At the rSCAN level, SrCaO4 (C2) shows an effective mass of electrons of 1.18 m_e.
According to rVV10, GeSSe (P-3m1) has a computed band gap E_g of 0.00 eV.
According to r²SCAN+D3(BJ)-ATM, Ca2Y4SO7 (R3m) has a lowest zone-center optical phonon frequency (negative if imaginary) of 75.48 cm^-1, an orientationally averaged electronic relative permittivity ε_r,∞ of 3.774, a n_∞ (orientational average) of 1.943 and an optical birefringence (extraordinary minus ordinary) of 0.021.
At the r²SCAN level, MgSnO3 (R3c) shows an average volume per atom of 11.1 Å³/atom.
According to GGA-PBEsol, Ca2 In4 O3 S5 (Cm) has a ΔE_f of -1.35 eV/atom.
According to optB88-vdW, Au1 O3 V1 (Cm) has a ΔE_f of -1.72 eV/atom.
At the WC level, ordered Mg0.75Hg0.25Te (P-43m) (uniaxially strained by +3% along [001]) shows a lowest zone-center optical phonon frequency (negative if imaginary) of 30.64 cm^-1.
At the SevenNet-l3i5 (machine-learned potential) level, Al2 In2 N3 P1 (P3m1) shows an average volume per atom of 14.7 Å³/atom.
At the r²SCAN level, ordered BaCaSi0.5Ge0.5Se4 (Pm) shows a ΔE_f of -1.56 eV/atom.
According to r²SCAN, Ca2NI (P63/mmc) (at 1.5 GPa) has a length of lattice vector a of 3.776 Å, a lattice parameter c of 14.36 Å, a calculated density of 4.141 g/cm³, an avg. NN distance r_NN of 2.673 Å, a shortest bond length from I to its first coordination sphere of 3.245 Å and a first-shell I bond distance (max.) of 3.245 Å.
According to LDA, Co1 Cs2 F1 S2 (P-3m1) (uniaxially strained by +0.75% along [0001]) has a computed band gap E_g of 0.79 eV.
According to PET-OMAD-S (machine-learned potential), C1 Ge9 (R3m) (uniaxially strained by -1.6% along [0001]) has an average volume per atom of 20.3 Å³/atom.
According to MACE-MPA-0 (machine-learned potential), O1 Sc6 (P-31m) (P = 1 GPa) (remark: without LO-TO splitting) has a highest optical phonon frequency at Γ of 384 cm^-1.
At the LDA level, Cu4 Se4 Ti1 (I-42m) (using the Cu4TiS4 cell parameters) shows a computed minimum direct energy gap of 1.494 eV. Experimentally, unstrained Cu4 Se4 Ti1 (cubic, sulvanite-related 2x2x2 superstructure, F-43c) has a smallest direct gap of 1.31 eV (powder, diffuse reflectance).
At the GGA-PBEsol level, Ag1 Cd1 Na1 S2 (P3m1) shows a ΔE_f of -0.60 eV/atom.
According to HSE06, Bi2 S3 Sb1 Sc6 (C2/m) (uniaxially strained by +1.6% along [010]) has a computed band gap E_g of 0.00 eV.
At the r²SCAN level, In5 N1 Sb4 (I-4) shows a lowest zone-center optical phonon frequency (negative if imaginary) of 48.74 cm^-1.
According to PET-OMAD-S (machine-learned potential), Ag1 Pd1 Zr4 (I422) has a ΔE_f of -0.22 eV/atom.
At the vdW-DF2 level, scandium nitride (ScN) (P-6m2) shows an average volume per atom of 12.4 Å³/atom. Experiment gives ScN (Fm-3m) a volume of 11.46 Å³/atom (diffraction).
According to vdW-DF3-opt2, Au3 Ca1 Si6 Sr2 (C2/m) has a near-Fermi-level density of states (DOS, window half-width ≈ 0.4 eV) of 0.283 states/eV per atom.
At the HSE06+D3(BJ) level, Mo2W2Se7S (Cm) shows a computed band gap E_g of 1.30 eV.
According to AM05, AcHgO6I (P312) (+3% biaxial strain in the (0001) plane) has a computed minimum direct energy gap of 1.437 eV.
At the r²SCAN level, Co1 Mn2 Ni1 (P4/mmm) (using the CoPt2Ni cell parameters) shows a lowest zone-center optical phonon frequency (negative if imaginary) of 157.2 cm^-1.
According to GGA-PBEsol, Ag1 As1 In2 Se2 (I-4m2) has a lowest zone-center optical phonon frequency (negative if imaginary) of 30.59 cm^-1, a direction-averaged lattice contribution to the thermal conductivity at room temperature of 1.933 W/(m K), a κ_lat ⊥ c at room temperature of 2.260 W/(m K) and an orientation-averaged phonon thermal conductivity at room temperature for isotopically pure material of 1.939 W/(m K).
According to optB86b-vdW, Co1 Mo6 Ru1 (Pm-3) has a net magnetization of 0.14 Bohr magnetons per atom.
At the r²SCAN+rVV10 level, Ge2SeTe (R3m) (-1.5% uniaxial strain along [1-100]) shows an average volume per atom of 26.7 Å³/atom.
At the r²SCAN level, Au2 Mg1 Y1 (Fm-3m) (remark: without LO-TO splitting) shows a highest optical phonon frequency at Γ of 209 cm^-1.
At the rev-vdW-DF2 level, ordered Cd0.8Zn0.2S0.8Se0.2 (R3m) shows a ΔE_f of -0.74 eV/atom.
According to GGA-PBEsol, Hg1 Li2 Se1 Sn1 Te3 (Cm) (uniaxial ε_[010] = +2.4%, ε_⊥ = 0) (remark: without LO-TO splitting) has a highest optical phonon frequency at Γ of 353 cm^-1.
According to LDA, Mg3 N1 Zn1 (Pm-3m) has a near-Fermi-level density of states (DOS, window half-width ≈ 0.2 eV) of 0.330 states/eV per atom.
At the HSE12 level, Ti2CSi (P63/mmc) shows a lowest zone-center optical phonon frequency (negative if imaginary) of 125.7 cm^-1.
According to PET-OMAD-S (machine-learned potential), Zr6C5 (C2/m) has a lowest zone-center optical phonon frequency (negative if imaginary) of 181.7 cm^-1.